Calculated properties

Cu5TeS2 (Cmc21, orthorhombic) was studied in r2SCAN, where its compression modulus equals 72 GPa.
Al2Cr3N6 (P6322, hexagonal) was studied in r2SCAN, where its compression modulus equals 257 GPa.
Ni2CuZn (P4/mmm, tetragonal) was studied in r2SCAN, where its compression modulus equals 178 GPa.
Bi3CrGeVO12 (P21/m, monoclinic) was studied in r2SCAN, where its compression modulus equals 38 GPa.
Li2Ba6NF11 (P-3m1, trigonal) was studied in r2SCAN, where its compression modulus equals 49 GPa.
CaCu3Zn2V2O12 (Pn-3, cubic) was studied in r2SCAN, where its compression modulus equals 194 GPa.
Within r2SCAN, BiSbO3 (Pna21) is found to have a compression modulus of 26 GPa.
Within r2SCAN+rVV10, Cs2HfO3 (Pnma) is found to have a compression modulus of 40 GPa.
NiZn2 (C2/m, monoclinic) was studied in r2SCAN, where its compression modulus equals 139 GPa.
Within PBEsol, Hf3MnCu3Be2 (P-62m, hexagonal) is found to have a compression modulus of 137 GPa.
YSi (Cmcm, orthorhombic) was studied in r2SCAN, where its compression modulus equals 89 GPa.
Within r2SCAN, Mo2Rh (P21/m) is found to have a compression modulus of 277 GPa.
Ba3ZnRuIrO9 (P-3m1, trigonal) was studied in r2SCAN+rVV10, where its compression modulus equals 124 GPa.
Within r2SCAN, Sc2(CO3)3 (R32, rhombohedral) is found to have a compression modulus of 44 GPa.
Within r2SCAN, Ba2PdSi (R3m, rhombohedral) is found to have a compression modulus of 17 GPa.
Within r2SCAN, Ca2ScRu2 (I4/mmm) is found to have a compression modulus of 46 GPa.
Within r2SCAN, Ir2Ga (P4/mmm, tetragonal) is found to have a compression modulus of 276 GPa.
Os2Te3Se (P21, monoclinic) was studied in r2SCAN+rVV10, where its compression modulus equals 149 GPa.
Within r2SCAN, CaWB4 (Cmmm) is found to have a compression modulus of 205 GPa.
L10-ordered MnGa was studied in r2SCAN, where its compression modulus equals 101 GPa.
Within r2SCAN+rVV10, NaHf4Cu2Si4As2Te2Cl (I4/mmm) is found to have a compression modulus of 63 GPa.
Within PBEsol, ZrTiSi (I4/mmm) is found to have a compression modulus of 142 GPa.
Within r2SCAN, Zr2AlN (Pmmn) is found to have a compression modulus of 157 GPa.
Cs36TlBr39 (Pmm2, orthorhombic) was studied in r2SCAN+rVV10, where its compression modulus equals 14 GPa.
HfZnAlGe (Pmmm, orthorhombic) was studied in r2SCAN, where its compression modulus equals 111 GPa.
Measurements on Ir (Fm-3m) find a bulk modulus of 326 GPa (powder, synchrotron XRD in diamond anvil cell). Within r2SCAN, Ir (Cm, monoclinic) is found to have a compression modulus of 246 GPa.
Within r2SCAN, Zr2Au2N (R-3m, rhombohedral) is found to have a compression modulus of 155 GPa.
Within r2SCAN, La4Nd2O9 (C2/m, monoclinic) is found to have a compression modulus of 125 GPa.
IrN4F2 (I41/a, tetragonal) was studied in r2SCAN+rVV10, where its compression modulus equals 15 GPa.
Within r2SCAN, CsTi6Mo3C6O6 (P-62m, hexagonal) is found to have a compression modulus of 106 GPa.
Within r2SCAN, Ti8C3N4 (R-3m, rhombohedral) is found to have a compression modulus of 255 GPa.
Li5BiMgSn5O16 (C2221) was studied in r2SCAN, where its compression modulus equals 93 GPa.